Simulation summary

RbMnBr3 [P63/mmc], antiferromagnetic order between adjacent (0001) planes by LDA+U => magnetic moment per atom 0.00 μB/atom
DyTaO4 [P2/c], under uniaxial strain of -3% in the [010] direction, other dimensions fixed by SCAN (remark: not the ground state) => magnetic moment per atom 0.83 μB/atom
K2FeSn2O6 [C2221] by r2SCAN => magnetic moment per atom 0.37 μB/atom
FeNi2O3 [P-3m1] by PBEsol (remark: not the ground state; doubtful) => magnetic moment per atom 1.15 μB/atom
FePdPt2 [Pmmm], +0.75% shear deformation between [010] and [100] by PBEsol => magnetic moment per atom 0.00 μB/atom
Eu2IrPd3Si4 [C222] by PBE+U => magnetic moment per atom 0.00 μB/atom
AuMnSb [I-4m2] by PBEsol => magnetic moment per atom 0.00 μB/atom
Mn7Pt15Zn6 [P-3m1] by PBE => magnetic moment per atom 1.00 μB/atom
Co3Al2GeO8 [Imm2] by HSE06 => magnetic moment per atom 0.21 μB/atom
Na2CrO2 [Immm] by PBE => magnetic moment per atom 0.66 μB/atom
K2CaV4O12 [P4/mmm] by PBE+U => magnetic moment per atom 0.00 μB/atom
BaCrSb2 [I4/mmm] by optB88-vdW => magnetic moment per atom 0.00 μB/atom
Fe2CoNi [P-6m2], +2% biaxial strain in the (11-20) plane by PBE => magnetic moment per atom 1.71 μB/atom
Fe6GaBi [P-6m2], ferromagnetic order by PW91 => magnetic moment per atom 1.63 μB/atom
FePd [P63/mmc], +1.8% shear deformation between [1-100] and [0001] by PBEsol => magnetic moment per atom 1.57 μB/atom [lab value: unstrained FePd (alloy, Fm-3m): saturation moment per atom = 1.685 μB (magnetic induction)]
CoAg2Cu5 [P3m1], under uniaxial strain of -0.75% in the [1-100] direction by PBE => magnetic moment per atom 0.20 μB/atom
FeBr2 [P42/mnm] by PBE (remark: not the ground state) => magnetic moment per atom 1.33 μB/atom [lab value: FeBr2 (P-3m1): saturation moment per atom = 1.416 μB (in a saturating field, 4.2 K, magnetization above the metamagnetic transition at 3.15 T)]
MnMg2In [Fm-3m] by r2SCAN => magnetic moment per atom 1.07 μB/atom
Fe3CoNi2B6 [Amm2] by PBE => magnetic moment per atom 0.21 μB/atom
AsMn2SbO6 [R3m], -1.5% biaxial strain in the (0001) plane by PBE => magnetic moment per atom 0.80 μB/atom
Sr5Fe2MoO10 [I4/mmm] by r2SCAN => magnetic moment per atom 0.57 μB/atom
Fe4Co3Ni [I4/mmm], biaxially strained by -2.4% in the (100) plane by PBE => magnetic moment per atom 2.10 μB/atom
VWS3Te [P3m1], at the lattice parameters of TaWS3Te by PBE+D3(BJ) => magnetic moment per atom 0.12 μB/atom
Pb2FeTaO6 [P4/mmm], +2.4% biaxial strain parallel to (001), zero out-of-plane strain by LDA (remark: not the ground state) => magnetic moment per atom 0.38 μB/atom
FeO [Fm-3m], +2% biaxial strain in the (001) plane, other dimensions held by LDA (remark: doubtful) => magnetic moment per atom 1.94 μB/atom
Rb2CrMnF10 [Pmc21] by PBE+U => magnetic moment per atom 0.00 μB/atom
TiSi3C3Sn [P3m1] by r2SCAN+rVV10 => magnetic moment per atom 0.02 μB/atom
Ba2CuS3 [P-6] by PBE => magnetic moment per atom 0.16 μB/atom
Fe2Ni [P-3m1], biaxially strained by -2% in the (0001) plane by PBE => magnetic moment per atom 1.87 μB/atom
WCo2Al [Fm-3m] by PBEsol => magnetic moment per atom 0.46 μB/atom
YBi2FeO6 [R3] by rSCAN => magnetic moment per atom 0.50 μB/atom
Co3Pd [P-6m2] by r2SCAN => magnetic moment per atom 1.46 μB/atom